GGA-PBEsol predicts that BiNa2Cs in Fm-3m, No. 225 (constrained to the CsNa2Sb lattice) has a mean distance to the nearest neighbour of 3.459 Å and a mean distance from the Bi site to its 8 nearest neighbours of 3.459 Å.
GGA-PBEsol predicts that SbSc3S4Te2 in Cm, No. 8 has an electron effective mass of 1.18 electron masses.
r²SCAN gives Ni12Fe3Mn in P4/mmm, No. 123 (constrained to the MnPd3Ni12 lattice) a mean distance to the nearest neighbour of 2.522 Å and a mean distance from the Fe site to its 12 nearest neighbours of 2.533 Å.
PET-OMAD-S+D3(BJ) (machine-learned potential) gives Sr2GeO4 (strontium orthogermanate) in Fddd, No. 70 (uniaxial [100] strain of +1.6%) an energy relative to the unstrained cell of 1.464 meV/atom and a uniaxial stress, positive in tension of 1.890 GPa.
MACE-MPA-0 (machine-learned potential) gives Zr4Ca4O11 in Amm2, No. 38 a bulk modulus of 114 GPa.
HSE predicts that Au in Im-3m has a density of states within about 0.2 eV of the Fermi level of 0.232 states/eV per atom and a mean Fermi velocity of 16.98 10⁵ m/s.
HSE gives C6H18Cr2N12 in R-3, No. 148 a magnetic moment of 0.16 μB per atom.
r²SCAN gives VNbZr2O8F2 in Cm, No. 8 (remark: doubtful) an electron effective mass of 1.92 electron masses.
r²SCAN predicts that Cs3KAg2P2 in Pm has a volume of 33.6 Å³ per atom.
r²SCAN predicts that Sn4Ni8CaSr in I422, No. 97 ((110) plane strained biaxially by +1.6%) has a lattice constant a of 7.734 Å, a lattice constant c of 7.875 Å, a density of 7.565 g/cm³, a mean distance to the nearest neighbour of 2.589 Å, a shortest distance from Ca to its first shell of neighbours of 3.006 Å and a longest distance from Ca to its first shell of neighbours of 3.111 Å.
r²SCAN predicts that Ga2Co4MnV in R3m, No. 160 (R3m site ordering, fraction of unlike pairs = 75%) (remark: doubtful) has a computed band gap of 0.00 eV.
LDA predicts that ordered GeSe0.25Te0.75 in Pm, No. 6 (uniaxial [100] strain of +0.8%) (remark: doubtful: the gap is so narrow that the bands may be inverted) has an electron effective mass of 0.38 electron masses.
HSE predicts that TiAu4 in I4/m (+1.5% uniaxial strain along [100]) has a density of states within about 0.2 eV of the Fermi level of 0.308 states/eV per atom, an energy relative to the unstrained cell of 0.874 meV/atom and a uniaxial stress, positive in tension of 1.181 GPa.
PET-OMat-S (machine-learned potential) predicts that Ni2Cu4Al9 in P-3m1 has a bulk modulus of 114 GPa.
r2SCAN+D3(BJ) gives C4H4I2HgN2 in C2/c, No. 15 (constrained to the C4H4Br2HgN2 lattice) a computed smallest direct gap of 1.498 eV.
GGA-PBEsol gives Y5Mo2Se12 in C2/m a formation energy of -1.29 eV per atom.
PBE0 gives InCu3SrS4 in Ama2, No. 40 a computed smallest direct gap of 2.755 eV.
GGA-PBEsol gives 2H-TaLiS2 a lowest optical phonon at the zone centre (negative if imaginary) of 47.55 cm⁻¹.
HSE gives ordered GaTe0.5Se0.5 in Ima2, No. 46 ((001) plane strained biaxially by +1.5%) a computed smallest direct gap of 0.568 eV, an energy relative to the unstrained cell of 2.088 meV/atom and a mean in-plane stress, positive in tension of 0.710 GPa. When GaTe0.5Se0.5 (alloy, monoclinic, C2/m) is measured, the band gap is 1.8 eV (nanostructure, photoluminescence).
r²SCAN predicts that CaLaPt2Ni6B2 in P6/mmm has a lattice constant a of 5.156 Å, a lattice constant c of 7.031 Å, a density of 9.674 g/cm³, a mean distance to the nearest neighbour of 2.265 Å, a shortest distance from La to its first shell of neighbours of 2.977 Å and a longest distance from La to its first shell of neighbours of 2.977 Å.
GW (G0W0 from r2SCAN) predicts that ScGe2SbTe5 in P3m1 (+2% biaxial strain in the (0001) plane, other dimensions held) has a computed band gap of 0.67 eV.
r2SCAN+D3(BJ) predicts that MoF6 in Pnma (+1.5% uniaxial strain along [001]) has a computed smallest direct gap of 4.419 eV.
MACE-MPA-0 (machine-learned potential) predicts that Pt6VNb in P4/mmm, No. 123 has a volume of 15.6 Å³ per atom.
r²SCAN gives CuSc3 in Cmcm, No. 63 a density of 3.860 g/cm³, a mean distance to the nearest neighbour of 2.735 Å, a lattice constant a of 3.361 Å, a lattice constant b of 11.58 Å, a lattice constant c of 8.771 Å and a mean distance from the Cu site to its 6 nearest neighbours of 2.736 Å.
r²SCAN predicts that Sc3RhCo2 in I4/mmm (at 3 GPa) has a magnetic moment of 0.12 μB per atom.
HSE predicts that MnMgSe2 in P4/mmm, No. 123 (under an applied pressure of 5 GPa) (remark: not the ground state) has a magnetic moment of 1.25 μB per atom.
r²SCAN gives Al3RuHf2 in P63/mmc, No. 194 a lattice constant a of 5.233 Å, a lattice constant c of 8.444 Å, a density of 8.940 g/cm³, a mean distance to the nearest neighbour of 2.729 Å, a shortest distance from Ru to its first shell of neighbours of 2.597 Å and a longest distance from Ru to its first shell of neighbours of 2.597 Å.
AM05 gives PbCdSe2 in Pmc21 a hole mass (harmonic mean over directions) of 0.606 m_e.
GGA-PBEsol predicts that Ta6CP5 in Amm2, No. 38 has a density of states within about 0.4 eV of the Fermi level of 0.286 states/eV per atom.
PET-OMat-S (machine-learned potential) predicts that Pb3NiEu in I4mm, No. 107 has an elastic constant C44 of 2.28 GPa and a Poisson's ratio (Hill average) of 0.420.
GGA-PBEsol gives Ni11Si5 in Pm-3m, No. 221 a formation energy of -0.46 eV per atom.
GGA-PBEsol predicts that Al5CoPt4 in P4/mmm, No. 123 has a formation energy of -0.86 eV per atom.